Calculated properties

Calculations on MoAu3 (space group P63/mmc) with HSE yield a density of states within about 0.2 eV of the Fermi energy of 0.547 states/eV per atom.
With r²SCAN, we obtain for TiPdNiSn (space group F-43m) a formation enthalpy of -0.48 eV per atom.
With HSE, we obtain for wurtzite CdTe (space group P63mc) a calculated Eg of 1.55 eV. When CdTe (P63mc) is measured, the band gap is 1.47 eV (film, UV-Vis absorption).
Calculations on PbSn2ZnSe2S2 (space group Cm) with r²SCAN yield an ε∞ (isotropic average) of 9.770 and a polarization-averaged long-wavelength refractive index of 3.126.
Calculations on Sc6Sn2SiTe3 (space group C2/m) (under 0.5 GPa) with AM05 yield a density of states within about 0.4 eV of the Fermi energy of 0.342 states/eV per atom.
Calculations on GeSbTe3 (space group R3m) with LDA (remark: without LO-TO splitting) yield a top zone-centre optical mode of 182 cm⁻¹.
With r²SCAN, we obtain for CsYSSe (space group R3m) a theoretical density of 4.468 g/cc, a mean distance to the closest neighbouring atom of 2.992 Å, an a-axis length of 4.153 Å, a c-axis lattice parameter of 24.84 Å and a mean Y-site bond distance (CN = 6) of 2.839 Å.
With r²SCAN, we obtain for Li5InO4 (space group C2/m) (remark: doubtful) a mh* (harmonic average over directions) of 1.058 m_e.
With r²SCAN, we obtain for Mg2SnGeO6 (space group C2/m) a theoretical density of 5.585 g/cc, a mean distance to the closest neighbouring atom of 1.978 Å, an a-axis length of 9.563 Å, a cell length b of 2.907 Å, a c-axis lattice parameter of 7.204 Å and an angle between the a and c axes of the conventional cell of 94.08 °.
Calculations on Al5As2Sb3 (space group R-3m) with MACE-MPA-0 (machine-learned potential) yield a Hill-averaged shear modulus GH of 28.65 GPa, a modulus of elasticity (Hill average) of 74.25 GPa, an elastic modulus C11 of 95.53 GPa, an elastic modulus C12 of 39.07 GPa, an elastic modulus C13 of 47.28 GPa and an elastic modulus C33 of 86.72 GPa.
With GGA-PBEsol, we obtain for BAl3N3P (space group Amm2) a volume of 11.1 Å³/atom.
Calculations on AlInPSb (space group Cm) with GGA-PBEsol yield a conduction-band effective mass of 0.09 m_e.
With HSEsol, we obtain for γ′-GaSe (-4.5% (0001) biaxial strain, out-of-plane dimension fixed) a calculated Eg of 2.13 eV. Experimentally, unstrained GaSe (layered) has a band gap of 2.05 eV (300 K, direct).
With optB88-vdW, we obtain for BaCu2O2 (space group I41/amd) ([100], [001] shear strain component = +1.5%) a calculated Eg of 1.49 eV.
Calculations on Pd3Ag (space group Pm-3m) with LDA+SOC yield a density of states within about 0.2 eV of the Fermi energy of 1.079 states/eV per atom.
With PET-OMAD-S (machine-learned potential), we obtain for PdPtAl4 (space group P4/mmm) a Hill-averaged shear modulus GH of 45.53 GPa, a modulus of elasticity (Hill average) of 122.0 GPa, a highest Gamma-point phonon wavenumber of the calculated cell of 330.9 cm⁻¹, a ΔE_mix vs. Fm-3m PdAl2 and Fm-3m PtAl2 of 2.095 meV per atom, an isotropic Poisson ratio (VRH) of 0.340 and a polycrystalline longitudinal elastic wave velocity vl of 5.316 km/s.